DFT results

[GGA-PBE] Rb2NiTe2 (Immm), -1% uniaxial strain along [010] (remark: without LO-TO splitting): top zone-centre optical mode = 228 cm^-1
[PET-OMat-S (machine-learned potential)] ceria (CeO2) (Fm-3m) (remark: without LO-TO splitting): top zone-centre optical mode = 416 cm^-1 [experiment: highest zone-centre phonon = 462 cm⁻¹ (cubic fluorite, powder, Raman spectroscopy)]
[EAM (force field)] WMo3 (#65), under uniaxial strain of -1.5% in the [010] direction (remark: without LO-TO splitting): top zone-centre optical mode = 277 cm^-1
[PET-OMat-S (machine-learned potential)] niobium phosphide (#109), under biaxial strain of -0.5% in the (001) plane (remark: without LO-TO splitting): top zone-centre optical mode = 371 cm^-1 [experiment: unstrained NbP (I41md): highest zone-centre phonon = 391 cm⁻¹ (single crystal, Raman at room temperature)]
[GGA-PBEsol] Au3Sb (#25) (remark: without LO-TO splitting): top zone-centre optical mode = 136 cm^-1
[GGA-PBEsol] TiGe (#194) (remark: without LO-TO splitting): top zone-centre optical mode = 332 cm^-1
[MACE-MPA-0 (machine-learned potential)] LaTiAl2O6 (#121) (remark: without LO-TO splitting): top zone-centre optical mode = 766 cm^-1
[PET-OMat-S+D3(BJ) (machine-learned potential)] alpha-quartz SiO2 (P3121), +1% biaxial strain in the (0001) plane (remark: without LO-TO splitting): top zone-centre optical mode = 1129 cm^-1 [experiment: unstrained SiO2 (P3221): highest zone-centre phonon = 1157 cm⁻¹ (1.5 K, infrared reflectivity fit)]
[GGA-PBE] Pb2SSe (#160) (remark: without LO-TO splitting): top zone-centre optical mode = 214 cm^-1
[GGA-PBE] CdZn2Te3 (#156), uniaxial ε_[1-100] = +2%, ε_⊥ = 0 (remark: without LO-TO splitting): top zone-centre optical mode = 173 cm^-1
[GGA-PBE] HfSe2 (P42/nmc) (remark: without LO-TO splitting): top zone-centre optical mode = 228 cm^-1
[GGA-PBEsol] rock-salt calcium telluride (remark: without LO-TO splitting): top zone-centre optical mode = 162 cm^-1
[GGA-PBE] Tl3ClBr2 (#187), under biaxial strain of -2.4% in the (0001) plane (remark: without LO-TO splitting): top zone-centre optical mode = 138 cm^-1
[GGA-PBE] quartz-type beryllium fluoride (#152) (remark: without LO-TO splitting): top zone-centre optical mode = 847 cm^-1
[r²SCAN] ThGa2 (#191), under biaxial strain of +1.5% in the (0001) plane (remark: without LO-TO splitting): top zone-centre optical mode = 247 cm^-1
[GGA-PBEsol] cubic strontium hafnate (remark: without LO-TO splitting): top zone-centre optical mode = 598 cm^-1
[MACE-MPA-0+D3(BJ) (machine-learned potential)] HfSnS2Se2 (#156) (remark: without LO-TO splitting): top zone-centre optical mode = 317 cm^-1
[MACE-MPA-0 (machine-learned potential)] MgPbO3 (#161) (remark: without LO-TO splitting): top zone-centre optical mode = 603 cm^-1
[GGA-PBE] MgCdSTe (P3m1), +3% biaxial strain in the (0001) plane (remark: without LO-TO splitting): top zone-centre optical mode = 327 cm^-1
[MACE-MPA-0 (machine-learned potential)] HfNbSe4 (P-4m2) (remark: without LO-TO splitting): top zone-centre optical mode = 181 cm^-1
[LDA] MgScTe2I (#119) (remark: without LO-TO splitting): top zone-centre optical mode = 291 cm^-1
[MACE-MPA-0+D3(BJ) (machine-learned potential)] trigonal selenium (#154), under biaxial strain of -2.4% in the (0001) plane (remark: doubtful: it relaxed to a cell whose proportions differ from the given one's by over 8%; without LO-TO splitting): top zone-centre optical mode = 196 cm^-1 [experiment: unstrained Se (trigonal, P3121): highest zone-centre phonon = 29.5 meV, or 238 cm⁻¹ (A1 mode, Raman)]
[LDA] ZB indium phosphide (remark: without LO-TO splitting): top zone-centre optical mode = 302 cm^-1 [experiment: highest zone-centre phonon = 304 cm⁻¹ (at room temperature, by Raman scattering, on a single crystal)]
[LDA] zinc-blende mercury selenide (#216) (remark: without LO-TO splitting): top zone-centre optical mode = 137 cm^-1 [experiment: highest zone-centre phonon = 133 cm⁻¹ (90 K, Raman scattering)]
[MACE-MPA-0 (machine-learned potential)] LuScSi2O7 (#5) (remark: without LO-TO splitting): top zone-centre optical mode = 1064 cm^-1
[SevenNet-0 (machine-learned potential)] Ge3Sn (#115) (remark: without LO-TO splitting): top zone-centre optical mode = 198 cm^-1
[r²SCAN+D3(BJ)] Ga4TeSe2S (#156) (remark: without LO-TO splitting): top zone-centre optical mode = 320 cm^-1
[SevenNet-l3i5 (machine-learned potential)] Ta2WVP4 (#156) (remark: without LO-TO splitting): top zone-centre optical mode = 414 cm^-1
[MACE-MPA-0 (machine-learned potential)] LaSi2TaO8 (#119) (remark: without LO-TO splitting): top zone-centre optical mode = 1001 cm^-1
[PET-OMAD-S (machine-learned potential)] GeSi7 (#25), shear strain of +1.5% between the [100] and [010] directions (remark: without LO-TO splitting): top zone-centre optical mode = 498 cm^-1
[Stillinger-Weber (force field)] CdHgS2 (#156), under uniaxial strain of -2% in the [0001] direction (remark: without LO-TO splitting): top zone-centre optical mode = 372 cm^-1
[GGA-PBE] InGaN2 (#156) (remark: without LO-TO splitting): top zone-centre optical mode = 619 cm^-1